Calculated properties

According to DFT (PBE), In2CTe in R3m (+2% biaxial strain in the (0001) plane) has a volume of 26.5 Å³ per atom. According to SevenNet-l3i5 (machine-learned potential), ScSbTe3 in Immm has a volume of 31.2 Å³ per atom. At the EAM (force field) level, Fe3Co2Ni2 in Cm shows a lowest optical phonon at the zone centre (negative if imaginary) of 144.0 cm⁻¹. According to r2SCAN meta-GGA, LiRhIn2 in Fm-3m has a volume of 17.0 Å³ per atom. At the r2SCAN meta-GGA level, TiCu in P-6m2 (at p = 1.5 GPa) shows a volume of 14.0 Å³ per atom. In the lab, TiCu (P4/mmm) at ambient pressure shows a volume of 14.08 Å³/atom (diffraction). According to DFT (PBEsol), MnFe2Pd3Ni6 in Pm has a density of states within about 0.4 eV of the Fermi level of 0.778 states/eV per atom, a spin polarisation near the Fermi level of -40.59 % and a largest spin moment on one atom of 3.439 μB. At the DFT (PBE) level, CaPbTi2O6 in P4mm shows a formation energy of -2.73 eV per atom. According to PBE+D3(BJ), Au2GeCO in Amm2 (remark: doubtful: it includes the strain energy of another functional's geometry) has a formation energy of 0.45 eV per atom. According to MACE-MPA-0 (machine-learned potential), SrCaNb2O6 in P4/mmm has a shear modulus (Hill average) of 68.23 GPa, a Young's modulus (Hill average) of 181.9 GPa, an elastic constant C11 of 353.9 GPa, an elastic constant C12 of 97.75 GPa, an elastic constant C13 of 93.83 GPa and an elastic constant C33 of 354.6 GPa. At the DFT (PBEsol) level, Co4GeSi in P-6m2 (at p = 6 GPa) shows a lattice constant a of 3.871 Å, a lattice constant c of 4.837 Å, a density of 8.902 g/cm³, a mean distance to the nearest neighbour of 2.282 Å and a mean distance from the Co site to its first shell of neighbours of 2.473 Å. According to DFT (PBE), CsSrCl3 in P1 (+0.75% shear strain between [100] and [010]) has an energy relative to the unstrained cell of 0.042 meV/atom and a shear stress of 0.046 GPa. At the DFT (PBE) level, huebnerite manganese tungstate (ISPIN = 1) (remark: doubtful: it includes the strain energy of another functional's geometry) shows an energy relative to the ferromagnetic start of 1766 meV per Mn atom. At the PET-OMAD-S (machine-learned potential) level, AgCu4As3S4 in Pm shows a lowest optical phonon at the zone centre (negative if imaginary) of 30.62 cm⁻¹. According to DFT-LDA, MoSb in P-6m2 (remark: without LO-TO splitting) has a highest zone-center phonon frequency of 261 cm⁻¹. At the HSE06@PBE level, NaLiAl2O4 in Pc (-1% equibiaxial strain in (100)) shows a theoretical smallest direct gap of 6.121 eV. According to DFT (PBE), RuCoSn2 in P21 (-1% equibiaxial strain in (010)) has a volume of 16.8 Å³ per atom. According to DFT (PBEsol), SnGe3 in P63mc has a lattice constant a of 4.167 Å, a lattice constant c of 13.68 Å, a density of 5.436 g/cm³, a mean distance to the nearest neighbour of 2.516 Å, a shortest distance from Sn to its first shell of neighbours of 2.594 Å and a longest distance from Sn to its first shell of neighbours of 2.640 Å. At the EAM (force field) level, Fe9PtPd2 in P4/mmm (+1% biaxial strain in the (001) plane) shows a volume of 12.4 Å³ per atom. According to DFT (PBEsol), Au7Ag in Pmmm (+1.5% uniaxial strain along [001], other dimensions held) has a mean distance to the nearest neighbour of 2.888 Å, a shortest distance from Ag to its first shell of neighbours of 2.892 Å and a longest distance from Ag to its first shell of neighbours of 2.894 Å. According to LAK, diamond-cubic germanium has a Poisson's ratio (Hill average) of 0.173, a Vickers hardness (empirical estimate) of 7.951 GPa, a longitudinal speed of sound in a polycrystal of 5.181 km/s, a transverse speed of sound in a polycrystal of 3.256 km/s and an elastic Debye temperature of 368.6 K. Experimentally, Ge (Fd-3m) has a Poisson's ratio of 0.28, a Knoop hardness of 780 kgf/mm², or 7.65 GPa (diamond, 300 K), a longitudinal speed of sound of 5400 m/s, or 5.4 km/s, a transverse speed of sound of 3.207 km/s (cubic, 0 K) and a Debye temperature of 370 K (diamond). At the DFT (PBE) level, Nb2AsP3 in Cm (-1.5% strain applied along the [001] axis) shows a volume of 16.6 Å³ per atom. At the DFT (PBE) level, Li3Al2 in R-3m shows a volume of 16.3 Å³ per atom. According to SevenNet-l3i5 (machine-learned potential), Zr2Ni8AgGa in R3m (-1% biaxial strain in the (0001) plane) has a volume of 13.1 Å³ per atom. According to DFT (PBE), Mn6IrNiN2 in P4/mmm has a formation energy of -0.07 eV per atom. At the vdW-DF level, FeTaSe4 in Cmmm (remark: not the ground state; doubtful: it includes the strain energy of another functional's geometry) shows a formation energy of -0.28 eV per atom. At the PET-OMat-S (machine-learned potential) level, In2GaPSb2 in P3m1 (lattice fixed to that of In2GaAsSb2) shows a bulk modulus of 36 GPa. According to DFT (PBE), Pb4S3Se in Cmmm has a theoretical smallest direct gap of 0.412 eV. According to PET-OMAD-S (machine-learned potential), CSi7 in P-43m has a formation energy of 0.14 eV per atom. According to DFT (PBE), Mn2NiSn in Ama2 has a volume of 13.9 Å³ per atom. According to DFT (PBEsol), Fe5Co2PtNi2 in P4/mmm has a lattice constant a of 2.931 Å, a lattice constant c of 13.37 Å, a density of 10.26 g/cm³ and a mean distance to the nearest neighbour of 2.443 Å. At the rigid-ion Morse (force field) level, cuprite (copper(I) oxide) (-1.5% strain applied along the [111] axis) (remark: without LO-TO splitting) shows a highest zone-center phonon frequency of 713 cm⁻¹. Experiment gives unstrained Cu2O (cuprite, Pn-3m) a highest zone-centre phonon of 605 cm⁻¹ (single crystal, infrared reflectance with Kramers-Kronig transformation). According to DFT (PBEsol), hafnium titanate in Pmmm (remark: doubtful) has a mean electron effective mass of 0.94 electron masses.